DFT results

Crystal	Symmetry	System	Method	Remark	Result	experiment
Ti2Ag5F13	C2/m, #12	-	PBEsol	-	minimum first-shell distance around Ag 2.338 angstrom; maximum distance from Ag to its first-shell neighbors 2.698 angstrom	-
AlFeLa2O6	Fm-3m, #225	at 5 GPa	PBEsol	-	net spin moment 0.10 Bohr magnetons per atom	-
ZnMgSSe	P3m1, #156	-	HSE06+D3(BJ)	-	theoretical energy band gap 2.95 eV	-
Sn2MoS6	C2/m, #12	under biaxial strain of -1.2% in the (001) plane	rev-vdW-DF2	-	DOS near E_F (about ±0.2 eV) 0.432 states/eV per atom; electron spin polarization in an energy window around E_F 33.88 %; largest atomic spin magnetic moment 0.492 Bohr magnetons; strain energy 2.033 meV/atom; average in-plane normal stress (+ tensile, − compressive) -1.180 GPa	-
ZrSi2O6	C222, #21	-	SevenNet-0 (machine-learned potential)	-	V/N 17.7 Å³/atom	-
Co3MgO4	Pm, #6	-	PBEsol	-	largest atomic spin magnetic moment 2.525 Bohr magnetons	-
Hf3CN2	C2/m, #12	ordering with C2/m symmetry, 39% of pairs unlike	PET-OMAD-S (machine-learned potential)	-	V/N 11.7 Å³/atom	-
AlIn2ScO6	R3, #146	-	MACE-MPA-0 (machine-learned potential)	-	min. optical phonon freq. at Γ (imag. as negative) 134.8 cm⁻¹	-
14H-SiC	-	under uniaxial strain of +0.8% in the [11-20] direction	GFN1-xTB (tight binding)	-	theoretical direct band gap 2.886 eV	unstrained SiC (3C, F-43m): smallest direct gap 6.0 eV (298 K)
ordered Sc0.25Al0.75N	Pm, #6	-	LDA	doubtful	average electron effective mass 1.21 m_0	-
HfSiC2	R3m, #160	under biaxial strain of +3% in the (0001) plane	PBE	-	theoretical direct band gap 1.121 eV	-
AlGaO3	R3c, #161	under biaxial strain of +1.6% in the (0001) plane	GLLB-SC	doubtful	hole eff. mass (directional harmonic avg.) 1.059 m_0	-
FeHfSi	Pnma, #62	-	PBE	-	E_form -0.77 eV atom⁻¹	-
In2Ni	I4/mmm, #139	-	PBE+SOC	doubtful	average Fermi velocity 7.048 10⁵ m/s	-
TaTiSr2O6	P4/mmm, #123	under uniaxial strain of +1.5% in the [100] direction	PBE	-	DOS near E_F (about ±0.2 eV) 0.224 states/eV per atom; strain energy 2.536 meV/atom; uniaxial stress σ (positive in tension) 4.353 GPa	-
LaMg4NaSb4	P2/m, #10	lattice fixed to that of NaMg4LaBi4	LDA	-	average electron effective mass 0.33 m_0	-
Ti2CaBaO6	P4/mmm, #123	-	r2SCANh	-	theoretical direct band gap 3.152 eV	-
ordered Hf0.4Zr0.6O2	R-3m, #166	at 2 GPa	PBE	-	unit cell dimension a 3.596 angstrom; c 44.05 angstrom; mass per unit volume 7.983 g/cm3; average distance from each atom to its closest neighbor 2.194 angstrom; minimum first-shell distance around O 2.182 angstrom; maximum distance from O to its first-shell neighbors 2.222 angstrom	-
15R-ZnS	R3m	-	WC	-	theoretical direct band gap 2.266 eV	ZnS (zincblende, F-43m): band gap 3.8 eV (direct)
Pd2Co2SiGe	P-6m2, #187	-	PET-OMat-S (machine-learned potential)	not the ground state; without LO-TO splitting	highest-frequency Γ mode without LO–TO splitting 313 cm⁻¹	-
Cd2PbS2Se	P3m1, #156	-	GW (G0W0 from PBE)	-	theoretical direct band gap 2.051 eV	-
NiClI	-	2D slab, isotropic in-plane strain of -0.5%	vdW-DF2	-	net spin moment 0.67 Bohr magnetons per atom	-
TaYBr2Cl6	P1, #1	under uniaxial strain of +1% in the [001] direction	HSE06@PBE	-	theoretical energy band gap 3.00 eV	-
PtWS2Te2	P-6m2, #187	-	r2SCAN+D3(BJ)	-	E_form 0.03 eV atom⁻¹	-
ordered InSe0.5S0.5	-	2D slab, isotropic in-plane strain of +1.5%	HSE06@PBE	doubtful	electron affinity 4.31 eV	-
NiRu2Ge2Si	P3m1, #156	-	PBEsol	-	unit cell dimension a 4.165 angstrom; c 5.170 angstrom; mass per unit volume 9.281 g/cm3; average distance from each atom to its closest neighbor 2.499 angstrom; minimum first-shell distance around Ge 2.481 angstrom; maximum distance from Ge to its first-shell neighbors 3.010 angstrom	-
body-centered cubic Mo	-	under biaxial strain of +1.6% in the (001) plane	PBE	-	V/N 16.1 Å³/atom	unstrained Mo (Im-3m): volume 15.58 Å³/atom (diffraction)
BiK2SbTe4	C2/m, #12	lattice fixed to that of Tl2BiSbTe4	PBEsol	-	theoretical direct band gap 1.188 eV	-
Zn2MgTe3	P3m1, #156	-	PBE	-	mass per unit volume 4.784 g/cm3; average distance from each atom to its closest neighbor 2.697 angstrom; unit cell dimension a 4.438 angstrom; c 10.94 angstrom; ⟨d⟩ from the Te site to its 4 NNs 2.725 angstrom	-
ScBiO3	P4mm, #99	at 5 GPa	GW (G0W0 from PBEsol)	-	theoretical energy band gap 2.09 eV	-
ordered Ta3Ge0.5Si0.5	Pm-3, #200	under biaxial strain of +2% in the (001) plane	LDA	-	DOS near E_F (about ±0.2 eV) 1.051 states/eV per atom	-
RhBaSrO4	I4mm, #107	-	PBEsol	-	mass per unit volume 6.522 g/cm3; average distance from each atom to its closest neighbor 2.156 angstrom; unit cell dimension a 3.929 angstrom; c 12.93 angstrom; ⟨d⟩ from the Ba site to its 9 NNs 2.770 angstrom	-